## purple plague (AuAl2) (Fm-3m)
TM results
volume per atom: 17.9 Å^3/atom
observed: volume 18.00 Å³/atom (diffraction)

## TiRuPt2Si5 (P3m1)
DFT-LDA results
density of states within about 0.2 eV of the Fermi energy: 0.368 states/eV per atom